Compound & Space group & System & lab value & Method & Result \\
\hline
manganese bismuth & - & (10-10) surface slab, approximately 11 Å thick & - & PBE & lattice constant a 4.305 Å; lattice constant b 5.729 Å; mean distance to the nearest neighbour 2.819 Å; height between the outermost atoms 9.963 Å \\
Cd1 Li2 Pb1 & Fm-3m & - & a = 6.69 Å (diffraction) & r2SCAN & lattice constant a 6.795 Å \\
Ge2 Pd6 Si1 & P-6 & - & - & PBEsol & lattice constant a 6.603 Å; lattice constant c 3.462 Å \\
C2 N2 Ti1 W3 & P3m1 & P substitutional on C ($\mathrm{P_{C}}$) (next to 6 W), 1 of 8 replaced & - & PBEsol & lattice constant a 2.911 Å; lattice constant c 11.32 Å; mean distance from the doped site to its 6 nearest neighbours 2.288 Å; change in volume per atom 2.687 % \\
Mg1 P1 Pd5 & P4/mmm & - & - & PBEsol & lattice constant a 3.887 Å; lattice constant c 6.856 Å \\
CdSnS3 & R-3 & - & - & PBE & lattice constant a 6.628 Å; lattice constant c 18.04 Å \\
I2 Nb1 S2 & - & 2D slab & - & r2SCAN & lattice constant a 7.197 Å; lattice constant b 11.75 Å; height between the outermost atoms 4.060 Å \\
ordered Ga$_{0.5}$Al$_{0.5}$P & R3m & Te substitutional on P ($\mathrm{Te_{P}}$) (next to 3 Al and 1 Ga), +4.5% (0001) biaxial strain ({111} of the parent cubic lattice), 1 out of 14 replaced & - & PBEsol & lattice constant a 4.031 Å; lattice constant c 18.57 Å; mean distance from the doped site to its 4 nearest neighbours 2.706 Å; change in volume per atom 0.396 % \\
Nb1 O5 Ta1 & Pm & Mo substitutional on Ta ($\mathrm{Mo_{Ta}}$), 1 of 4 replaced & - & PBEsol & lattice constant a 3.822 Å; lattice constant b 3.847 Å; lattice constant c 6.778 Å; mean distance from the doped site to its 6 nearest neighbours 1.941 Å; change in volume per atom -0.788 % \\
Nb1 Si4 Ti2 Zr1 & Pm & - & - & PBEsol & lattice constant a 5.070 Å; lattice constant b 3.673 Å; lattice constant c 6.602 Å; β of the conventional cell 90.70 ° \\
24R-silicon carbide & R3m & - & a = 3.073, c = 52.78 Å (21R, 300 K) & PBEsol & lattice constant a 3.079 Å; lattice constant c 60.41 Å \\
Li3YBi2 & P-3m1 & - & - & PBE & lattice constant a 4.654 Å; lattice constant c 7.287 Å \\
Cd3Zn5S8 & P3m1 & Al substituting for Zn (site 1 of 5), 1 in 15 & - & PBEsol & lattice constant a 3.904 Å; lattice constant c 25.96 Å; mean distance from the doped site to its 4 nearest neighbours 2.308 Å; change in volume per atom 0.921 % \\
B1 indium(III) nitride & - & - & InN (wurtzite, P63mc): density = 6.99 g/cm³ & PBEsol & lattice constant a 4.641 Å; density 8.561 g/cm³; mean distance to the nearest neighbour 2.320 Å; mean distance from In to its 6 nearest neighbours 2.320 Å \\
gallium orthophosphate & I-4 & - & GaPO4 (P3121): density = 3570 kg/m³ & PBEsol & lattice constant a 4.934 Å; lattice constant c 7.428 Å; density 3.025 g/cm³; mean distance to the nearest neighbour 1.589 Å; shortest distance between two atoms 1.542 Å \\
C1 N4 Nb4 W1 & P3m1 & P substitutional on N ($\mathrm{P_{N}}$) (site 2 of 4), 1 of 16 replaced & - & PBEsol & lattice constant a 2.956 Å; lattice constant c 14.38 Å; mean distance from the doped site to its 6 nearest neighbours 2.332 Å; change in volume per atom 2.376 % \\